First-principles data

Cd3MnCl8 (space group R-3m) / HSE06 / calculated band gap: 4.32 eV
palladium iridium telluride (PdIrTe$_{4}$) (space group P2/m) / r²SCAN+rVV10 / calculated band gap: 0.00 eV
Cu$_{6}$Zn$_{5}$Ga intermetallic (space group Cmmm) / r2SCAN / calculated band gap: 0.00 eV
potassium yttrium zirconium selenide (K$_{2}$Y$_{2}$ZrSe$_{6}$) (space group C2/m) / HSE06 / calculated band gap: 2.20 eV
cesium gold thorium telluride (CsAuThTe$_{3}$) (space group Cmcm) / HSE06 / calculated band gap: 1.56 eV
Al$_{5}$C$_{3}$N (space group P6$_{3}$/mmc) / HSE06 / calculated band gap: 2.31 eV [measured: Al5C3N (alloy, P63/mmc): band gap = 2.2 eV]
Fe$_{3}$RhPd$_{4}$ intermetallic (space group Pmma) / r2SCAN / calculated band gap: 0.00 eV
potassium lithium uranium sulfide (K$_{3}$LiU$_{2}$S$_{6}$) (space group C2/m) / r²SCAN+rVV10 / calculated band gap: 0.00 eV
cerium sulfide (CeS$_{3}$) (space group P2$_{1}$/m) / HSE06 / calculated band gap: 1.71 eV
scandium nickel antimonide (Sc$_{6}$Ni$_{2}$Sb) (space group Immm) / r2SCAN / calculated band gap: 0.00 eV
ZnCa$_{2}$SbP (space group P2$_{1}$/m) / HSE06 / calculated band gap: 0.94 eV
strontium calcium tungsten oxide (SrCa$_{2}$WO$_{6}$) (space group R3) / HSE06 / calculated band gap: 5.09 eV
C$_{14}$H$_{22}$Cu$_{3}$O$_{16}$S$_{2}$ (space group P$\bar{1}$) / HSE06 / calculated band gap: 3.75 eV
yttrium copper magnesium oxide (YCuMg$_{30}$O$_{32}$) (space group P4/mmm) / HSE06 / calculated band gap: 3.36 eV
strontium lanthanum plutonium oxide (Sr$_{2}$LaPuO$_{6}$) (space group P2$_{1}$/c) / HSE06 / calculated band gap: 3.19 eV
Cs2U2S5 (space group Cmce) / HSE06 / calculated band gap: 1.98 eV